Formula; Symmetry; Case; Theory; Remark; Result; expt.
cubic perovskite LaAlO3; -; +3% uniaxial strain along [110]; PBE; -; "density 6.307 g/cm³; mean distance to the nearest neighbour 2.065 Å; shortest distance from La to its first shell of neighbours 2.689 Å; longest distance from La to its first shell of neighbours 2.775 Å; mean transverse strain -0.604 %"; unstrained LaAlO3 (perovskite, R-3c): density = 6.532 g/cm³ (from unit-cell volume)
ordered WSe1.25Te0.75; P3m1, no. 156; on the lattice of Pt4Se5Te3; r2SCAN; -; density of states within about 0.4 eV of the Fermi level 0.947 states/eV per atom; -
W2MoO9; Cmmm; +3% biaxial strain in the (010) plane; PBEsol; -; mean in-plane stress, positive in tension 12.74 GPa; -
HfWSbP; Imm2, no. 44; +2.4% biaxial strain in the (001) plane; PBE; -; "density of states within about 0.2 eV of the Fermi level 0.178 states/eV per atom; energy relative to the unstrained cell 17.52 meV/atom; mean in-plane stress, positive in tension 6.149 GPa"; -
Ca2Bi2Te5; P-3m1, no. 164; -; rVV10; -; formation energy -0.59 eV/atom; -
ordered Zr0.25Ti0.75O2; P2, no. 3; at 10 GPa; rigid-ion Morse (force field); -; lowest optical phonon at the zone centre (negative if imaginary) 224.1 cm⁻¹; -
NaSbO3; P4/mbm, no. 127; at 8 GPa; HSE06@PBE; -; calculated band gap 3.07 eV; NaSbO3 (ilmenite, R-3) at ambient pressure: band gap = 3.6 eV
D022 TiAl3; -; at 6 GPa; EAM (force field); "doubtful: it relaxed to a cell whose proportions differ from the given one's by over 8%; without LO-TO splitting"; highest zone-center phonon 427 cm-1; -
Li8S3O; Pm-3m, no. 221; +2.25% biaxial strain in the (001) plane; GW (G0W0 from PBEsol); -; calculated band gap 4.60 eV; -
ScBiAl2O6; R3, no. 146; -1.6% uniaxial strain along [1-100]; PBE; doubtful; hole mass (harmonic mean over directions) 1.711 m_e; -
ordered AlP0.5As0.5; Pm, no. 6; +0.8% uniaxial strain along [010]; PBE; -; volume 22.2 Å³/atom; -
Cs2BiSbTe4; C2/m; -; PBEsol; -; calculated smallest direct gap 1.227 eV; -
Pt3PdSi4; Pm, no. 6; +3.6% biaxial strain in the (100) plane; SevenNet-l3i5 (machine-learned potential); -; "energy relative to the unstrained cell 22.72 meV/atom; mean in-plane stress, positive in tension 6.325 GPa"; -
Ge3N4; I-43d, no. 220; -; r2SCAN+rVV10; -; volume 11.4 Å³/atom; -
TaWMo2Se8; Pmm2; +2.4% biaxial strain in the (010) plane; PBE+D3(BJ); -; volume 20.9 Å³/atom; -
Sr2RuSnO6; P4/mbm, no. 127; -; PBE; -; magnetic moment 0.20 μB/atom; -
Pb3SnNb2O9; P-3m1, no. 164; -; SevenNet-l3i5 (machine-learned potential); -; lowest optical phonon at the zone centre (negative if imaginary) -151.6 cm⁻¹; -
ordered Mg0.75Zn0.25Se; R-3m, no. 166; +6.75% shear strain between [0001] and [1-100]; PBEsol; -; calculated band gap 0.70 eV; -
CaZn2N2; P-3m1, no. 164; -; PBE; -; "density 5.208 g/cm³; mean distance to the nearest neighbour 2.190 Å; lattice constant a 3.478 Å; lattice constant c 6.051 Å; mean distance from the Ca site to its 6 nearest neighbours 2.548 Å"; a = 3.464, c = 6.01 Å (powder X-ray diffraction)
NbMo3S3Se2Te3; Pm, no. 6; +2.25% uniaxial strain along [100], other dimensions held; PBE+D3(BJ); -; "energy relative to the unstrained cell 4.570 meV/atom; uniaxial stress, positive in tension 3.285 GPa"; -
CSi7; Amm2, no. 38; +1.2% biaxial strain in the (100) plane; PBEsol; -; calculated band gap 0.00 eV; -
tetragonal KNbO3; -; -2.4% biaxial strain in the (001) plane; WC; -; calculated smallest direct gap 2.567 eV; -
LiTaO3; R-3c, no. 167; -; HSE06@PBE; -; calculated band gap 5.18 eV; LiTaO3 (R3c): band gap = 4.7 eV
La2YAl3O9; Cmmm; -; HSE06@PBE; -; calculated band gap 5.00 eV; -